First-principles data

hexagonal close-packed rhenium by r2SCANh -> mean atomic volume 15 Å³ per atom [expt.: volume = 14.71 Å³/atom (diffraction)]
MgAgAs-type hafnium nickel stannide by DFT-HSE06 -> mean atomic volume 19 Å³ per atom [expt.: volume = 18.76 Å³/atom (diffraction)]
B2 ScRu (space group Pm-3m, No. 221) by PBE+D3 -> mean atomic volume 16 Å³ per atom [expt.: volume = 16.43 Å³/atom (diffraction)]
copper(II) aluminate spinel by r2SCAN+D3 -> mean atomic volume 9 Å³ per atom [expt.: volume = 9.40 Å³/atom (diffraction)]
Na6Si3OS8 (space group P21/c, No. 14) by BEEF-vdW -> mean atomic volume 23 Å³ per atom
rock-salt EuTe (space group Fm-3m) by optB86b-vdW -> mean atomic volume 34 Å³ per atom [expt.: volume = 35.68 Å³/atom (diffraction)]
C15 GdAl2 by DFT (LDA) -> mean atomic volume 19 Å³ per atom
fluorite-type cobalt disilicide (space group Fm-3m, No. 225) by DFT-PBEsol -> mean atomic volume 12 Å³ per atom [expt.: volume = 12.87 Å³/atom (diffraction)]
KInS2 (space group C2/c, No. 15) by HSE06+D3 -> mean atomic volume 27 Å³ per atom [expt.: volume = 27.91 Å³/atom (diffraction)]
C15 LuFe2 (space group Fd-3m) by r2SCAN0 -> mean atomic volume 17 Å³ per atom
B33 ZrNi (space group Cmcm, No. 63) by HSEsol -> mean atomic volume 16 Å³ per atom [expt.: volume = 16.65 Å³/atom (diffraction)]
Heusler Ru2HfSn (space group Fm-3m) by DFT-PBE -> mean atomic volume 17 Å³ per atom
Heusler Ni2NbGa (space group Fm-3m, No. 225) by r2SCAN+D4 -> mean atomic volume 13 Å³ per atom
CrF3 (space group R-3c) by vdW-DF2 -> mean atomic volume 12 Å³ per atom
A15 Zr3Au by DFT-HSE06 -> mean atomic volume 21 Å³ per atom [expt.: volume = 20.64 Å³/atom (diffraction)]
rock-salt SmTe (space group Fm-3m), 4f electrons in the valence by PBE+U -> mean atomic volume 37 Å³ per atom
beta-trigermanium tetranitride (space group P63/m, No. 176) by r2SCAN+D3 -> mean atomic volume 12 Å³ per atom
CeCo3B2 (space group P6/mmm) by RPBE -> mean atomic volume 11 Å³ per atom [expt.: volume = 11.23 Å³/atom (diffraction)]
ferrite (elemental iron) by DFT-PBE -> mean atomic volume 11 Å³ per atom [expt.: volume = 11.73 Å³/atom (diffraction)]
Cr2N (space group P-31m) by vdW-DF3-opt2 -> mean atomic volume 9 Å³ per atom [expt.: volume = 9.97 Å³/atom (diffraction)]
NbN (space group Fm-3m) by RPBE -> mean atomic volume 11 Å³ per atom [expt.: volume = 10.47 Å³/atom (diffraction)]
NiAs-type PtSn (space group P63/mmc, No. 194) by DFT-PBEsol -> mean atomic volume 20 Å³ per atom [expt.: volume = 19.91 Å³/atom (diffraction)]
orthorhombic palladium disulfide by HSEsol -> mean atomic volume 20 Å³ per atom [expt.: volume = 18.99 Å³/atom (diffraction)]
FeB-type YNi (space group Pnma) by rVV10 -> mean atomic volume 20 Å³ per atom [expt.: volume = 20.34 Å³/atom (diffraction)]